[PBE] Ge3Si5 (R3m): computed band gap Eg = 0.5 eV
[PBEsol] tetragonal CoAgIn₅Sn (P4mm), 1.5 GPa: computed band gap Eg = 0.0 eV
[PBE] Na3GdBr6 (R3): computed band gap Eg = 2.2 eV
[HSE06@PBE] tetragonal Ba₃HfSn₂O₉ (P4/mmm), +1% [110] uniaxial strain: computed band gap Eg = 3.2 eV
[HSE06@PBE] wurtzite aluminum antimonide (P6₃mc), biaxial ε∥ = +1.2%, (0001) plane: computed band gap Eg = 1.3 eV; vs lab value: unstrained AlSb (zincblende, F-43m): band gap = 1.6 eV (0 K)
[HSE06@PBE] tetragonal Na₂SrGeS₄ (I4̄2m), +3% [001] uniaxial strain: computed band gap Eg = 3.6 eV; vs lab value: unstrained Na2SrGeS4 (R3c): band gap = 3.8 eV (powder, optical absorption edge)
[PBEsol] monoclinic MgMnOS (Cm), +3.6% [100] uniaxial strain: computed band gap Eg = 0.2 eV
[GLLB-SC] tetragonal CSi₅N₈ (I4̄), -1.5% [001] uniaxial strain: computed band gap Eg = 4.4 eV
[WC] hexagonal MgCo₆Ge₃Si₃ (P6̄m2): computed band gap Eg = 0.0 eV
[LAK] monoclinic HZO (HfZrO₄) (P2₁/c): computed band gap Eg = 4.4 eV
[LDA] Ca₂CuO₂Br₂, sheet, ε_biax = +0.8% in plane: computed band gap Eg = 0.0 eV
[HSE06] ZrSiO4 (Cmmm): computed band gap Eg = 3.0 eV; vs lab value: ZrSiO4 (body-centred tetragonal, I41/amd): band gap = 6.5 eV (approximate)
[HSE06@PBE] trigonal HfZrSSe₃ (P3m1): computed band gap Eg = 1.1 eV
[PW91] orthorhombic PdNi₆AgIn₄ (Pmm2): computed band gap Eg = 0.0 eV
[PBEsol] tetragonal yttrium tantalate (YTaO₄) (P4̄m2): computed band gap Eg = 2.4 eV; vs lab value: YTaO4 (P2/c): optical gap = 5.1 eV (at an unstated temperature, from absorption and luminescence, on a powder)
[PBE+D3] orthorhombic AlB₃N₄ (Imm2), 1.5 GPa: computed band gap Eg = 3.1 eV